At the r2SCAN+SOC level, a neutral Ag-on-Te antisite (site 2 of 2) in Ag5BiTe6 (#12) (36-atom supercell) shows a density of states N(E) averaged over approximately EF ± 0.4 eV of 0.471 states/eV per atom.
At the r2SCAN level, a neutral Co-site vacancy in Co2GaGe2 (#164) (30-atom supercell) shows an average outward displacement of the defect's nearest neighbors of -0.018 Å and a largest host-atom relaxation distance of 0.102 Å.
At the HSE06 level, a neutral Zr-site vacancy (site 2 of 3) in ordered Zr0.875Ti0.125N (#123) (32-atom supercell) shows a density of states N(E) averaged over approximately EF ± 0.4 eV of 0.280 states/eV per atom.
At the r2SCAN level, a Ge substitutional on Si in D03 Mn3Si (site fraction 1/8) (remark: doubtful: the cells may be in different spin or electronic states, so their differences needn't come from the stated change) shows an a of 5.659 Å, an average distance from the dopant site to its 8 nearest neighbors of 2.480 Å and a ΔV/V (per-atom volumes) of 4.899 %.
At the HSE06 level, the (010) surface of Mn5FeCo6 (Cmmm) (11.9 Å film) shows a density of states N(E) averaged over approximately EF ± 0.2 eV of 0.377 states/eV per atom, a spin polarisation near the Fermi level of -48.97 % and a largest local spin magnetic moment μ_spin of 3.885 Bohr magnetons.
According to PBEsol, a N substitutional on O (next to 1 W) in WO3 (#185) (site fraction 1/18) has a calculated HOMO-LUMO energy gap ΔEHL of 0.000 eV.
According to r2SCAN, a Mg substitutional on Pd in hexagonal PdTe (site fraction 1/16) has a substitution energy of -0.76 eV.
At the PET-OMat-S (machine-learned potential) level, Pd5Zn4Al (#123) shows a mean atomic volume of 14.5 Å^3/atom.
According to HSE06, an Ag substitutional on Ti (site 2 of 3) in Ti3TaAl2C2 (#156) (site fraction 1/12) has a substitution energy of 4.41 eV.
At the BLYP level, a neutral Sn-site vacancy in SnPtO4 (#10) (24-atom supercell) (remark: doubtful) shows a net spin magnetization integrated over the cell of 2.08 Bohr magnetons.
At the MS-B86bl level, the (001) surface of TiPdP (Pnma) (3.6 Å film) shows a density of states N(E) averaged over approximately EF ± 0.2 eV of 0.871 states/eV per atom.
At the AM05 level, a Ta2Mo3(0001) slab (#166) (9.3 Å thick layer) shows an electron work function of 3.36 eV.
At the HSE06 level, ordered GaP0.5As0.5 (#166) shows a calculated band gap of 1.10 eV. Experimentally, GaP0.5As0.5 (alloy, F-43m) has a band gap of 2.05 eV.
According to r2SCAN50, Mg5BeS3Te3 (#8) has a 50th-percentile optical transition energy of 8.923 eV.
According to B3LYP, Pb7S2Se3Te2 (#2) has a calculated maximum gap around the Fermi energy of 1.398 eV and a calculated HOMO-LUMO energy gap ΔEHL of 1.398 eV.
According to HSE06, a Fe4Pt4Ni(100) slab (#139) (8.1 Å thick layer) (remark: doubtful: the run may have ended in a false, metastable or unconverged electronic or spin state) has a density of states N(E) averaged over approximately EF ± 0.2 eV of 0.430 states/eV per atom, a spin polarisation near the Fermi level of -39.40 % and a largest local spin magnetic moment μ_spin of 3.434 Bohr magnetons.
According to PBEsol+SOC, a UAs2(100) slab (#129) (7.8 Å thick layer) has a calculated band gap of 0.00 eV. In experiments on bulk UAs2 (P4/nmm), the band gap is 0 eV (a metal, no gap).
At the HSE06 level, a neutral Cr-site vacancy in ZrTaCr2O8 (#65) (24-atom supercell) shows a net spin magnetization integrated over the cell of 4 Bohr magnetons and a largest local spin magnetic moment μ_spin of 2.157 Bohr magnetons.
According to PET-OMat-S (machine-learned potential), Ti3TaIn2 (P4/mmm) has a ΔHf of -0.13 eV atom⁻¹.
At the r2SCAN+SOC level, TiTe4 (P4/mcc) shows a density of states N(E) averaged over approximately EF ± 0.2 eV of 0.287 states/eV per atom.
At the MACE-MPA-0 (machine-learned potential) level, Ti2Pt2Pd (#127) shows a ΔHf of -0.81 eV atom⁻¹.
At the BLYP level, a LaPdGaAl(11-20) slab (#160) (6.4 Å thick layer) shows a calculated band gap of 0.00 eV.
At the SevenNet-l3i5 (machine-learned potential) level, Ir substituting for Ru in BaRuIn3 (R-3m) (1 in 7) shows a substitution energy of -0.59 eV.
According to HSE06, a neutral Hf-site vacancy (site 3 of 3) in a sheet of ordered HfS0.5Se1.5 (36-atom supercell) has a calculated maximum gap around the Fermi energy of 0.763 eV, a net spin magnetization integrated over the cell of 4 Bohr magnetons and a largest local spin magnetic moment μ_spin of 0.482 Bohr magnetons.
At the PBEsol level, a sheet of SrCdAsI (R-3m) (2 layers) shows a calculated band gap of 0.61 eV.
At the PBEsol level, an atomically thin sheet of InBiS shows an electron affinity of 3.60 eV.
At the vdW-DF-cx level, a P substitutional on Se (site 1 of 4) in TaMoS2Se2 (#156) (site fraction 1/12) shows a density of states N(E) averaged over approximately EF ± 0.4 eV of 0.463 states/eV per atom.
At the HLE16 level, an atomically thin sheet of AlPS4 (#12) (N = 3 layers) shows a reciprocal of the direction-averaged inverse hole effective mass of 1.433 m₀.
At the HSE06 level, Nb3Ru (#63) (remark: doubtful: it includes the strain energy of another functional's geometry) shows a ΔHf of -0.31 eV atom⁻¹.
At the PET-MAD-S 1.6 (machine-learned potential) level, Au5Ga2Pb2 (C2/m) shows a ΔHf of -0.12 eV atom⁻¹.
At the PBEsol level, YNbSi (#139) (remark: without LO-TO splitting) shows a highest-frequency Γ mode without LO–TO splitting of 300 cm⁻¹.
At the HSE12 level, Mg2VI6 (#12) shows a me* of 0.56 m₀.